Computed values

With PET-MAD-S 1.6 (machine-learned potential), we obtain for SbB₅N₆ (P3m1) (remark: doubtful: it includes the strain energy of another functional's geometry) an E_form of -0.6 eV per atom. Calculations on Ti (Fm-3m) (+3% biaxial strain in the (110) plane) with EAM (force field) yield a ΔE vs. the undeformed cell of 20.48 meV/atom and a half-trace of the in-plane stress tensor (compression negative) of 6.060 GPa. With PBEsol, we obtain for ordered YSc₀.₅In₀.₅N₂ (R3m) a hole conductivity effective mass (directional harmonic mean) of 0.429 m₀. Calculations on Ca2GaSn (Amm2) with PBE+D3(BJ) yield a D(E) averaged from about 0.2 eV below to about 0.2 eV above EF of 0.319 states/eV per atom and an average band velocity magnitude at EF of 4.401 10⁵ m/s. With PW91, we obtain for δ-vanadium nitride a bulk modulus K of 319 GPa. In experiments on VN (Fm-3m), the bulk modulus is 267.7 GPa (film, from elastic constants measured by line-focus acoustic microscopy). With LDA, we obtain for alpha-Ga₄GeO₈ a calculated Eg^dir of 2.154 eV. With MACE-MPA-0 (machine-learned potential), we obtain for GaP (gallium phosphide) (P6₃/mmc) a cell volume per atom of 17 A^3/atom. As measured, GaP (F-43m) has a volume of 20.24 Å³/atom (diffraction). With PBE+D3(BJ), we obtain for Fe₂PBr (P4mm) (spins alternating (110) planes) a D(E) averaged from about 0.4 eV below to about 0.4 eV above EF of 0.852 states/eV per atom, a maximum local spin moment of 1.688 μ_B and a relative energy vs. the run started from ferromagnetic order of 51.79 meV per Fe atom. Calculations on MnFeNi6 (P4/mmm) with PBEsol yield a net magnetic moment μ of 1.2 μB/atom. With LDA, we obtain for AlInN2 (Cm) (+1.5% biaxial strain in the (001) plane, other dimensions held) a hole conductivity effective mass (directional harmonic mean) of 0.373 m₀. With PBEsol, we obtain for CdCu₃O₄ (Pm) an a-axis length of 5.179 Å, a lattice parameter b of 3.305 Å, a unit-cell parameter c of 5.563 Å, a D_calc of 6.460 g/cm³, a ⟨dNN⟩ of 1.936 Å and a β angle of the conventional unit cell of 97.75 deg. Calculations on MoReS4 (P-6m2) with LDA yield a D(E) averaged from about 0.2 eV below to about 0.2 eV above EF of 0.608 states/eV per atom.